Simulation summary

According to PBE+D3(BJ), NaInCl4 (C2/m) has an enthalpy of formation of -1.46 eV per atom.
At the PBE level, Ti4CrFe2Ni (R3m) shows an enthalpy of formation of -0.29 eV per atom.
According to PBEsol, PtGe (P-3m1) has an enthalpy of formation of -0.11 eV per atom. Measurements on PtGe (Pnma) find a formation enthalpy of -90.79 kJ/mol, or -0.4705 eV/atom (direct synthesis calorimetry).
According to PBE, ordered WSn0.2Si1.8 (Fmm2, #42) has an enthalpy of formation of -0.18 eV per atom.
According to PBE+U, LiYVO4 (lithium yttrium vanadium oxide) (P4/nmm, #129) has an enthalpy of formation of -2.94 eV per atom.
At the PET-OMAD-S (machine-learned potential) level, Mg2ZnSn2 intermetallic (P2/c, #13) shows an enthalpy of formation of -0.01 eV per atom.
According to PET-OMat-S (machine-learned potential), CoRu intermetallic (Cmcm, #63) has an enthalpy of formation of 0.14 eV per atom.
At the PBE level, ordered Bi2Se1.5Te1.5 (C2, #5) (remark: doubtful: it includes the strain energy of another functional's geometry) shows an enthalpy of formation of -0.19 eV per atom.
According to LDA, Pt2NiZn intermetallic (C2/m, #12) has an enthalpy of formation of -0.26 eV per atom.
At the MACE-MPA-0 (machine-learned potential) level, CdSnTe2 (cadmium tin telluride) (P4mm, #99) (remark: doubtful: it includes the strain energy of another functional's geometry) shows an enthalpy of formation of -0.07 eV per atom.
At the PBEsol level, MnFe2Ni3 intermetallic (C2/m, #12) shows an enthalpy of formation of 0.06 eV per atom.
At the LDA level, Fe5Cu3 intermetallic (I4/mmm, #139) (remark: doubtful: it includes the strain energy of another functional's geometry) shows an enthalpy of formation of 0.19 eV per atom.
At the r²SCAN+rVV10 level, Nb2O5 (niobium oxide) (I4/mmm, #139) (remark: doubtful: it includes the strain energy of another functional's geometry) shows an enthalpy of formation of -2.77 eV per atom. Measurements on Nb2O5 (phase not stated) find a formation enthalpy of -1903.3 kJ/mol.
At the PBE level, ScNbO4 (scandium niobium oxide) (P21, #4) (remark: doubtful: it includes the strain energy of another functional's geometry) shows an enthalpy of formation of -3.06 eV per atom.
At the PBE+D3(BJ) level, In4Al2P5Sb (Pm, #6) shows an enthalpy of formation of -0.26 eV per atom.
According to SevenNet-0 (machine-learned potential), ordered Mg0.8Cd0.2S (I-4m2, #119) has an enthalpy of formation of -1.26 eV per atom.
According to PBE, Sr2HfSnO6 (strontium hafnium tin oxide) (I4/m, #87) (remark: doubtful: it includes the strain energy of another functional's geometry) has an enthalpy of formation of -2.76 eV per atom.
According to PBEsol, ordered Hf0.25Zr0.5Ti0.25Si (Pmm2, #25) has an enthalpy of formation of -0.59 eV per atom.
According to r2SCAN, Ni2AsBr (P-6m2, #187) has an enthalpy of formation of -0.14 eV per atom.
According to PBEsol, ordered Hf0.5Zr1.5MoN3 (P-3m1, #164) has an enthalpy of formation of -1.20 eV per atom.
According to PBE+U, BiCrMn6O12 (Cm) has an enthalpy of formation of -1.94 eV per atom.
According to PBEsol, Al5P2As2Sb (Imm2) has an enthalpy of formation of -0.40 eV per atom.
According to PBE, Au3AsS3 (R3m, #160) (remark: doubtful: it includes the strain energy of another functional's geometry) has an enthalpy of formation of 0.31 eV per atom.
At the PBE level, MnWSb2 (P-3m1) shows an enthalpy of formation of 0.39 eV per atom.
According to PBEsol, Cs2WF4Cl2 (P4/mmm, #123) (remark: doubtful: it includes the strain energy of another functional's geometry) has an enthalpy of formation of -1.79 eV per atom.
According to PBE, PtNiCu2 intermetallic (C2/m, #12) (remark: doubtful: it includes the strain energy of another functional's geometry) has an enthalpy of formation of -0.07 eV per atom.
According to LDA, ordered PbZnS0.5Se1.5 (Pm, #6) (remark: doubtful: it includes the strain energy of another functional's geometry) has an enthalpy of formation of -0.51 eV per atom.
At the PET-MAD-S 1.6 (machine-learned potential) level, ZnGeTe2 (R-3m, #166) shows an enthalpy of formation of -0.14 eV per atom.
According to PBEsol, zinc blende GaBi (F-43m, #216) has an enthalpy of formation of 0.05 eV per atom.
At the LAK level, PbSiGeC (R3m, #160) (remark: doubtful: it includes the strain energy of another functional's geometry) shows an enthalpy of formation of 0.59 eV per atom.
According to PW91, ordered Cd0.5Mg0.5Te (P3m1, #156) (remark: doubtful: it includes the strain energy of another functional's geometry) has an enthalpy of formation of -0.68 eV per atom.
At the PET-OMAD-S (machine-learned potential) level, InGaN2 (P3m1) shows an enthalpy of formation of -0.24 eV per atom.